Calculations on Cu2O5Zn3 (Imm2) with PBE yield a volume of 12 Å^3/atom. Calculations on Si2TiW (Pmc2_1) (+3% biaxial strain in the (001) plane) with PBEsol yield a volume of 15 Å^3/atom. With PBE+D3(BJ), we obtain for BiSbSe3 (R3m) a formation enthalpy of -0.3 eV per atom. With PBE, we obtain for CuFeNdSi3 (P-6m2) (on the lattice of NdFeAuSi3) a spin polarisation near the Fermi level of 74.39 % and a maximum spin magnetic moment on a single atom of 3.059 μ_B. Calculations on GaIn3P4 (Cm) (+0.5% biaxial strain in the (100) plane) with PBE yield an average electron effective mass of 0.05 mₑ. With revPBE, we obtain for GaN4Sc3 (P-43m) a lowest zone-center optical phonon frequency (negative if imaginary) of 194.6 1/cm. With MACE-MPA-0 (machine-learned potential), we obtain for NaS2V (C2/m) a volume of 18 Å^3/atom. Experiment gives NaS2V (R3m) a volume of 16.98 Å³/atom (diffraction). With SevenNet-0 (machine-learned potential), we obtain for F6Li2Sn (P-31m) (+1% uniaxial strain along [11-20]) a volume of 11 Å^3/atom. Calculations on NaCsGeF6 (F-43m) with PBEsol yield a calculated bandgap of 5.8 eV. With WC, we obtain for willemite-II N4Si3 (at 8 GPa) a lowest zone-center optical phonon frequency (negative if imaginary) of 267.8 1/cm. With PBE, we obtain for HfO2 (Pca21) (+2% uniaxial strain along [100], other dimensions held) a mean distance to the closest neighbouring atom of 2.066 angstrom, a shortest O–neighbor distance in the first coordination shell of 2.040 angstrom and a longest O–neighbour distance in the first coordination sphere of 2.353 angstrom. Calculations on TaNbNi2Al4 (Cm) with PBEsol yield a shortest Ta–neighbor distance in the first coordination shell of 2.670 angstrom and a longest Ta–neighbour distance in the first coordination sphere of 2.818 angstrom. Calculations on TaMoCo4 (F-43m) with PBEsol yield a lattice parameter a of 6.596 angstrom, a ρ_calc of 11.87 g/cm3 and a mean distance to the closest neighbouring atom of 2.464 angstrom. Calculations on Fe3Mg2O8Ti (C2/c) with PBE+U yield a lattice parameter a of 10.49 angstrom, a lattice parameter b of 6.063 angstrom, a c lattice constant of 10.49 angstrom and a β angle of the conventional unit cell of 109.6 °. Calculations on BiKMg (P4/nmm) with PBEsol yield a lowest zone-center optical phonon frequency (negative if imaginary) of 54.42 1/cm. With PBE, we obtain for O6ScSr2V (P4/mmm) (at 2 GPa) a ΔV/V of -1.347 %. Calculations on Co3Cu4Pt (P3m1) (+0.8% biaxial strain in the (0001) plane) with MACE-MPA-0 (machine-learned potential) yield a total energy per atom referenced to zero strain of 1.702 meV atom⁻¹ and an average in-plane stress (tensile positive) of 2.714 GPa. With rigid-ion Morse (force field), we obtain for theta-Al2O3 (C2/m) (-0.8% biaxial strain in the (001) plane) a volume of 9 Å^3/atom. Experimentally, unstrained Al2O3 (C2/m) has a volume of 9.37 Å³/atom (diffraction). With LDA, we obtain for NdS (Fm-3m) an electronic DOS in a window of about ±0.2 eV centered on the Fermi energy of 2.176 states/eV per atom, an average vF of 1.046 10⁵ m/s, a spin polarisation near the Fermi level of 90.30 % and a maximum spin magnetic moment on a single atom of 3.825 μ_B. Calculations on Sn2Ga2O5 (P-3m1) with rev-vdW-DF2 yield a formation enthalpy of -1.4 eV per atom. Calculations on 3R-MoS2 (+0.5% biaxial strain in the (0001) plane) with GW (G0W0@PBEsol) yield a calculated bandgap of 1.1 eV. Calculations on NiPd (P-3m1) with PBEsol yield an incompressibility of 206 GPa. With revTPSS, we obtain for AsSbSr3 (Pm-3m) (at 2 GPa) an average electron effective mass of 0.06 mₑ. With r2SCAN+D3(BJ), we obtain for wurtzite MgO a calculated min. direct gap of 4.270 eV. Measurements on MgO (rock-salt, Fm-3m) find a band gap of 7.8 eV (approximate). Calculations on Ge3Bi2Te6 (R3m) (+0.5% biaxial strain in the (0001) plane) with rev-vdW-DF2 yield a volume of 31 Å^3/atom. In the lab, unstrained Ge3Bi2Te6 (R3m) shows a volume of 28.37 Å³/atom (diffraction). Calculations on 3R-AlCuO2 with GW (G0W0@PBE) yield a calculated min. direct gap of 3.061 eV. With PBEsol, we obtain for CSi4 (Cm) (+0.5% biaxial strain in the (0001) plane) a volume of 16 Å^3/atom. With PBE, we obtain for BrCl2K3 (P-3m1) a volume of 30 Å^3/atom. With PBEsol, we obtain for GdYbAl2O6 (P-3m1) (at 5 GPa) (remark: 4f moments left out) a maximum spin magnetic moment on a single atom of 6.764 μ_B. With rev-vdW-DF2, we obtain for Hf2S3Se3Ti (Cm) (-0.75% biaxial strain in the (001) plane) a volume of 22 Å^3/atom. Calculations on pretulite (O4PSc) (-1% biaxial strain in the (001) plane) with PET-OMat-S (machine-learned potential) yield a total energy per atom referenced to zero strain of 1.584 meV atom⁻¹ and an average in-plane stress (tensile positive) of -2.404 GPa. With PBEsol, we obtain for Ge2NbSi2Ti3 (Pmmm) (remark: doubtful: the k-mesh, or the interpolation on it, may be too coarse) an electronic DOS in a window of about ±0.2 eV centered on the Fermi energy of 0.613 states/eV per atom.